DFT results

crystal	symmetry	case	functional	remark	result	observed
AgH2SO5	P-1	neutral V_Ag center (site 2 of 2), 36-atom supercell	r2SCAN+D3(BJ)-ATM	doubtful: the cells may be in different spin or electronic states, so their differences needn't come from the stated change	calculated largest Eg near the Fermi energy 4.168 eV	-
Hf5S3Se7	P3m1	-	GW (G0W0@r2SCAN)	-	calculated largest Eg near the Fermi energy 1.096 eV; calculated gap between the highest occupied and lowest unoccupied levels 1.096 eV	-
TeO3	R-3c	Al_Te center, 1-in-8 replacement	HSE06	-	calculated largest Eg near the Fermi energy 1.431 eV; calculated gap between the highest occupied and lowest unoccupied levels 0.000 eV; total magnetic moment per cell 3 Bohr magnetons; largest single-site spin moment (m_max) 0.445 Bohr magnetons	undoped TeO3 (R-3c): optical gap = 3.1 eV (at an unstated temperature, by diffuse reflectance)
Zr2Se3Te	-	sheet	HSE06	-	calculated largest Eg near the Fermi energy 0.864 eV; calculated gap between the highest occupied and lowest unoccupied levels 0.864 eV	-
ThNCl	P4/nmm	-	HISS	-	calculated largest Eg near the Fermi energy 4.195 eV; calculated gap between the highest occupied and lowest unoccupied levels 4.195 eV	band gap = 3.79 eV (UV-vis diffuse reflectance)
Ba2LaRuO6	P-1	Lu_Ba center, with 25% lutetium	PBE0	not the ground state; doubtful	calculated largest Eg near the Fermi energy 1.251 eV; calculated gap between the highest occupied and lowest unoccupied levels 1.251 eV	-
LiO	P-6m2	neutral O vacancy, 48-atom cell	r2SCAN+D3(BJ)	-	calculated largest Eg near the Fermi energy 2.634 eV; calculated gap between the highest occupied and lowest unoccupied levels 2.634 eV	undoped LiO (P63/mmc): optical gap = 3.0 eV (powder, 295 K, UV/Vis diffuse reflectance)
BaSrSe2O6	R-3	-	PBEsol	-	calculated largest Eg near the Fermi energy 4.253 eV; calculated gap between the highest occupied and lowest unoccupied levels 4.253 eV	-